DFT results

formula  space group  system  method  calculated minimum direct band gap [eV]  experimental value
AsSSbTe2  -  two-dimensional crystal  DFT-PBE  0.729  -
3R-CuInO2  -  -  GW (G₀W₀@PBE)  1.908  -
BaO6SrZr2  P4/mmm  -  LAK  4.254  -
cubic SZn  -  -  GW (G₀W₀@PBEsol)  3.337  band gap 3.54 eV (sphalerite, 298 K)
CdMgO6Sn2  R3  -  DFT-PBEsol  1.627  -
Se  P3121  -  mBJ  0.857  smallest direct gap 1.95 eV (at an unstated temperature)
GaN2Y  P-4m2  on the lattice of InGaN2  GW (G₀W₀@PBE)  2.740  -
GeSi5  P3m1  -  revTPSS  1.505  -
AlGaN3Y  Cm  +0.75% uniaxial strain along [001]  HSE06@PBE  3.934  -
Al3As4In  P-43m  on the lattice of InGa3As4  HSE06@PBE  2.078  -
KO8SbV2  R-3  on the lattice of KSbP2O8  r²SCAN+rVV10  3.095  -
Al4SSe3  P3m1  -  GW (G₀W₀@PBEsol)  3.175  -
Al4CdO8Zn  F-43m  at 20 GPa  DFT-PBEsol  3.699  -
Janus SnSSe  P3m1  -0.5% biaxial strain in the (0001) plane  DFT-HSE06  1.983  -
SnSi11  C2  on the lattice of GeSi11  HSE06@PBE  1.119  -
BaCaZr2O6  Amm2  on the lattice of BaSrZr2O6  DFT-r2SCAN  4.259  -
CSi  P63mc  +0.8% biaxial strain in the (0001) plane  RPBE  3.138  unstrained CSi (3C, F-43m): smallest direct gap 6.0 eV (298 K)
theta-Al2O3  -  +1% uniaxial strain along [010]  DFT-PBEsol  4.526  unstrained Al2O3 (α, R-3c): band gap 8.7 eV (single crystal)
O4SiSn  P-421m  -  TPSS  2.063  -
MgO3Ti  R-3c  at 12 GPa  DFT-r2SCAN  2.910  MgO3Ti (geikielite, R-3) at ambient pressure: band gap 3.7 eV
LaO6SrTlW  F-43m  -  HSE06@PBE  4.135  -
Ge5Si3  Pm  -  HSE06@PBE  0.941  -
InNbO4  Cmmm  -1% biaxial strain in the (001) plane  DFT-PBEsol  2.093  -
Ge7Si  P3m1  -  rSCAN  0.161  -